| Compound | Space group | Method | Remark | Atomic volume [A^3/atom] | measured |
|---|---|---|---|---|---|
| GaAl3P4 | Cc | PET-OMat-S (machine-learned potential) | - | 20.9 | - |
| TiO2(B) | C2/m | rigid-ion Morse (force field) | doubtful: it relaxed to a cell whose proportions differ from the given one's by over 8% | 12.3 | TiO2 (P42/mnm): volume = 10.39 Å³/atom (diffraction) |
| GeSe2O6 | P21/c | PET-OMAD-S (machine-learned potential) | - | 14.0 | - |
| WMoS3Te | Pm | PET-OMat-S+D3(BJ) (machine-learned potential) | - | 19.4 | - |
| Cu4In3Sn | Pmm2 | DFT (PBE) | - | 18.4 | - |
| zinc blende InBi | - | DFT (PBEsol) | - | 38.0 | InBi (P4/nmm): volume = 29.88 Å³/atom (diffraction) |
| Cd3Zn3Se3TeS2 | Cm | revPBE | - | 27.4 | - |
| wurtzite AlN | P63mc | DFT (PBEsol) | - | 10.5 | volume = 10.43 Å³/atom (diffraction) |
| Al | - | EAM (force field) | - | 16.6 | volume = 16.60 Å³/atom (diffraction) |
| orthorhombic PtSi | Pnma | DFT (PBE) | - | 15.4 | volume = 14.79 Å³/atom (diffraction) |
| wurtzite MgSe | - | DFT (PBEsol) | - | 26.1 | - |
| InAuS3 | Cc | PET-MAD-S 1.6 (machine-learned potential) | - | 24.2 | - |
| Al5N3As2 | I-4m2 | DFT (PBE) | - | 14.7 | - |
| Sc2Ta2Al3GaSi4 | C2 | DFT (PBE) | - | 16.6 | - |
| zinc-blende SiGe | F-43m | SevenNet-l3i5 (machine-learned potential) | - | 21.9 | - |
| Y2TaNbO8 | C222 | DFT (PBEsol) | - | 14.5 | - |